DFT results

PbRuSr2O6 (P4/mmm, tetragonal) by MACE-MPA-0 (machine-learned potential) -> formation energy -1.79 eV per atom
Mg2HgIn2Si (Pm) by GGA-PBEsol -> density of states within about 0.4 eV of the Fermi level 0.362 states/eV per atom
Mn3Ni2AgP3 (Amm2), -1.6% biaxial strain in the (001) plane by GGA-PBEsol -> magnetic moment 0.66 μB per atom
Si6C5Ge (Cm, monoclinic), biaxially strained by -3% in the (010) plane by PET-OMAD-S (machine-learned potential) -> energy relative to the unstrained cell 30.36 meV/atom, mean in-plane stress, positive in tension -14.12 GPa
LaCeMg2 (Fm-3m, cubic), biaxially strained by -1% in the (001) plane by r2SCAN+rVV10 -> calculated band gap 0.00 eV
SiGe (Cm) by PET-MAD-S 1.6 (machine-learned potential) -> volume 22.3 Å³ per atom
ZrHfCo4Si4 (Cmmm, orthorhombic), strained +3.6% in shear between [010] and [100] by PW91 -> calculated band gap 0.00 eV
MoWN (P2/m, monoclinic), strained +3% in shear between [010] and [100] by RPBE -> density of states within about 0.2 eV of the Fermi level 0.581 states/eV per atom, energy relative to the unstrained cell 3.423 meV/atom, shear stress 2.982 GPa
NiRu3 (Immm, orthorhombic) by PET-OMat-S (machine-learned potential) -> formation energy 0.32 eV per atom
InGaAs2 (Cm), -1% biaxial strain in the (001) plane by GGA-PBEsol -> lattice constant a 17.88 Å, lattice constant b 4.111 Å, lattice constant c 8.387 Å, density 5.550 g/cm³, mean distance to the nearest neighbour 2.486 Å, shortest distance from In to its first shell of neighbours 2.584 Å
ordered Hf0.2Ti0.8N (I4/m, tetragonal), -1.6% uniaxial deformation along [100] by GGA-PBE -> volume 10.0 Å³ per atom
ordered Ge1.5Si1.5N4 (Imm2, orthorhombic) by mBJ -> hole mass (harmonic mean over directions) 0.858 m_e
B2 TiRu by r²SCAN -> volume 14.4 Å³ per atom; vs experimental value: volume = 14.42 Å³/atom (diffraction)
barium monoferrite (BaFe2O4) (P6_322, hexagonal) by GGA-PBE -> magnetic moment 0.00 μB per atom
Ru2CuP2I2 (F-43m, cubic), -1% uniaxial deformation along [111] by PET-MAD-S 1.6 (machine-learned potential) -> energy relative to the unstrained cell 0.454 meV/atom, uniaxial stress, positive in tension -0.844 GPa
cubic perovskite barium ruthenium trioxide (Pm-3m, cubic), at 4 GPa by r²SCAN -> density of states within about 0.2 eV of the Fermi level 0.249 states/eV per atom, spin polarisation near the Fermi level -54.26 %, largest spin moment on one atom 1.240 μB
Mo4N3 (I4/mmm) by GGA-PBEsol -> volume 10.7 Å³ per atom
sodium ferrite (NaFeO2) (C2/m, monoclinic), biaxially strained by -0.5% in the (100) plane by GGA-PBE -> lattice constant a 5.387 Å, lattice constant b 2.998 Å, lattice constant c 5.635 Å, density 4.266 g/cm³, mean distance to the nearest neighbour 2.124 Å, shortest distance from Na to its first shell of neighbours 2.381 Å; vs experimental value: unstrained NaFeO2 (phase not stated): density = 4.05 g/cm³
AlGaIn2N4 (Cm, monoclinic), +1% uniaxial deformation along [100] by PET-OMat-S (machine-learned potential) -> energy relative to the unstrained cell 0.831 meV/atom, uniaxial stress, positive in tension 1.962 GPa
Ga5AlN6 (Cm), -3.6% uniaxial strain along [010], other dimensions held by LDA -> electron effective mass 0.21 electron masses
Ca2SbF (P4/mmm, tetragonal) by GGA-PBEsol -> shear modulus (Hill average) 34.10 GPa, Young's modulus (Hill average) 83.04 GPa, elastic constant C11 94.55 GPa, elastic constant C12 41.32 GPa, elastic constant C13 18.06 GPa, elastic constant C33 98.45 GPa
Sn2Si3C4Ge (P3m1), -1.5% biaxial strain in the (0001) plane by rev-vdW-DF2 -> volume 14.2 Å³ per atom
Co5Ir (C2/m, monoclinic) by SevenNet-0 (machine-learned potential) -> bulk modulus 208 GPa
TiPtSi (Pnma), -1% biaxial strain in the (010) plane by GGA-PBEsol (remark: without LO-TO splitting) -> highest zone-center phonon 460 cm⁻¹